DFT results

* Hf2Nb2C3(101) surface [C2/m, #12]: r2SCAN meta-GGA specific surface energy 2.2 J/m^2
* Ti4SnO10 [Cmmm, #65]: r2SCAN meta-GGA formation energy from the elements -3.0 eV/atom
* W3Si4 [I4/mmm], (001) surface: DFT-LDA specific surface energy 2.8 J/m^2
* Hf5TaC4 [C2/m]: r2SCAN meta-GGA formation energy from the elements -0.8 eV/atom
* brownmillerite Ca2Al2O5: a hybrid's calculation of manganese's light (HSE06 ΔSCF on r²SCAN+U's structure, scaled to measurement) emission energy E_em of Mn²⁺ 1.941 eV
* ThBi [Pm-3m], (110) surface: r2SCAN meta-GGA E_vac − E_F 3.6 eV
* Mg4VO5 [I4/m, #87]: r²SCAN+rVV10 volume per atom 9 A^3/atom
* EuSbO4(100) surface [P21/c, #14]: r²SCAN+rVV10 specific surface energy 1.2 J/m^2
* SrCu4F12 [C2/m, #12]: r²SCAN+U shear modulus G 40 GPa, elastic modulus (E) 90 GPa
* K2U3Te4O18(100) surface [P-1, #2]: r²SCAN+rVV10 electron affinity χ from a semilocal functional 4.50 eV, ionisation potential from a semi-local functional 6.70 eV
* Sc8FeCu2 [C2/m, #12]: r2SCAN meta-GGA shear modulus G 37 GPa, elastic modulus (E) 95 GPa
* A15 Nb3Si: DFT-LDA volume per atom 16 A^3/atom [measured: Nb3Si (Pm-3m): volume 18.79 Å³/atom (diffraction)]